DFT results

Within GGA-PBEsol, Li2HfF6 [P-31m] is found to have a compression modulus of 60 GPa.
Ba2Zn2PSbO [Cm] was studied in HSE, where its average of the 3 shortest interatomic distances from the Sb site equals 2.715 Å.
Within SevenNet-l3i5 (machine-learned potential), MoRu6 [C2/m] (-2.4% biaxial strain in the (001) plane) is found to have a mean atomic volume of 14.0 Å³/atom.
O2Si [Fd-3m] (ε_[111] = +1.5%, uniaxial) was studied in GGA-PBEsol, where its energy relative to the unstrained structure equals 2.298 meV/atom and its tension-positive uniaxial stress equals 3.073 GPa.
InNSn3 [Pm-3m] was studied in r²SCAN, where its density equals 7.226 g/cm3, its average nearest-neighbor distance equals 2.605 Å, its unit cell dimension a equals 4.812 Å and its average of the 2 shortest interatomic distances from the Sn site equals 2.406 Å.
MnPd5Ni6 [Pmm2] was studied in GGA-PBEsol (remark: doubtful), where its DOS near EF (about ±0.4 eV) equals 1.504 states/eV per atom and its spin polarization P close to the Fermi level equals -39.41 %.
Within r²SCAN, CrHf2Si2 [C2/m] (ferromagnetic configuration) is found to have a formation energy of -0.64 eV per atom.
CoNb3Ni2Si3 [P3m1] ((0001) in-plane biaxial strain of -0.5%) was studied in GGA-PBEsol (remark: doubtful: the average over energy may be far from the value at the Fermi level itself, and can even change the other way), where its DOS near EF (about ±0.2 eV) equals 0.504 states/eV per atom.
Within r²SCAN, FeGeMn [Pmmn] ((001) in-plane biaxial strain of +1.6%) is found to have a magnetic moment of 1.88 μB/atom.
Within GGA-PBEsol, Ni3In2Sn3 [R-3m] is found to have a DOS near EF (about ±0.2 eV) of 0.526 states/eV per atom.
CoAu3 [I4/mmm] was studied in DFT-LDA (remark: not the ground state), where its elastic constant C12 equals 185.6 GPa, its elastic constant C13 equals 185.5 GPa, its elastic constant C33 equals 230.4 GPa, its elastic constant C44 equals 60.27 GPa, its highest spin moment of any atom equals 1.633 μ_B and its MAE per atom (> 0 for easy axis) equals 0.069 meV/atom.
SrZn2O3 [Immm] was studied in GGA-PBEsol, where its frequency of the lowest Γ-point optical mode (negative values denote imaginary frequencies) equals 85.39 cm-1, its mean electronic dielectric constant ε∞ equals 4.649 and its static refractive index n(0) averaged over directions equals 2.156.
Sr2BiSbO2Te3 [Cm] was studied in GGA-PBEsol (remark: doubtful), where its mh* (harmonic average over directions) equals 0.305 m₀.
Within r²SCAN, AgGe2P3 [Imm2] is found to have a θD from elastic constants of 352.5 K.
Within r²SCAN, AgAuIn4Zr2 [Amm2] is found to have a calculated bandgap energy of 0.00 eV.
Within GGA-PBEsol, AuTa2 [Fmmm] is found to have a mean atomic volume of 17.2 Å³/atom.
Within BEEF-vdW, BNiTa [Cmcm] is found to have a DOS near EF (about ±0.2 eV) of 0.357 states/eV per atom.
CoMn3Si4Y2 [P-4m2] was studied in r²SCAN, where its unit cell dimension a equals 3.890 Å, its c-axis length equals 10.31 Å, its density equals 5.470 g/cm3 and its average nearest-neighbor distance equals 2.496 Å.
Zn4NiCuGa2 [P4/mmm] was studied in PET-OMat-S (machine-learned potential) (remark: doubtful: the cell is unstable against strain in DFT), where its elastic constant C11 equals 97.83 GPa, its elastic constant C12 equals 68.91 GPa, its elastic constant C13 equals 68.12 GPa, its elastic constant C33 equals 212.4 GPa and its elastic constant C44 equals 46.61 GPa.
Within BEEF-vdW, BaRu2Ge2 [Fddd] (at 1.5 GPa) is found to have a DOS near EF (about ±0.2 eV) of 0.299 states/eV per atom.
NbScTa [P3m1] was studied in MS1, where its mean atomic volume equals 19.4 Å³/atom.
ordered Hg0.2Mg0.8S [I-4] was studied in PBEsol+D3, where its mean atomic volume equals 22.5 Å³/atom.
Within GGA-PBEsol, CoPt [P4/mmm] (constrained to the RuPt lattice) is found to have a DOS near EF (about ±0.2 eV) of 1.192 states/eV per atom, an average band velocity magnitude at EF of 3.640 10⁵ m/s, a spin polarization P close to the Fermi level of -66.45 % and a highest spin moment of any atom of 1.962 μ_B. As measured, CoPt (P4/mmm) has an ordered moment of 1.7 μB (for Co, on a powder).
Within r²SCAN, La6UO12 [R-3] (+1.5% biaxial strain in the (0001) plane, other dimensions held) is found to have an average nearest-neighbor distance of 2.284 Å, a shortest bond length from La to its first coordination sphere of 2.385 Å and a longest La bond length in the first coordination shell of 2.862 Å.
Within GGA-PBEsol, GaIn2S [Cmcm] ((010) in-plane biaxial strain of -3%) is found to have a DOS near EF (about ±0.2 eV) of 0.370 states/eV per atom and a mean in-plane normal stress in the tension-positive convention of -2.094 GPa.
Within HSE, N6OSb4 [Pnnm] is found to have a mean atomic volume of 21.3 Å³/atom.
Within BLYP, CrCu2GaO4 [P-3m1] (uud state) is found to have a magnetic moment of 0.12 μB/atom.
Within r²SCAN, AuGaS2 [I-42d] (constrained to the AgGaS2 lattice) is found to have an optical transition energy (median) of 4.591 eV.
Bi2S4Sb [Imma] was studied in PET-OMat-S (machine-learned potential) (remark: without LO-TO splitting), where its highest Γ-point phonon frequency equals 260 cm-1.
Within GGA-PBEsol, Zr2N2Te [Immm] (+2% biaxial strain in the (001) plane) is found to have a strong-absorption edge at α = 10 × 10⁴ cm⁻¹ of 2.219 eV, a 589 nm reflectivity of 37.68 %, an index of refraction at 589 nm of 4.141, a 589 nm extinction coefficient of 0.388, an index of refraction at 193 nm of 2.070 and a 193 nm extinction coefficient of 1.817.
Within r²SCAN, In3Pd4Sn3 [P2/m] is found to have a mean atomic volume of 20.5 Å³/atom.
C22H18B2 [P2_1/c] was studied in rVV10, where its mean atomic volume equals 9.0 Å³/atom. Experimentally, it has a volume of 9.31 Å³/atom (108 K, diffraction).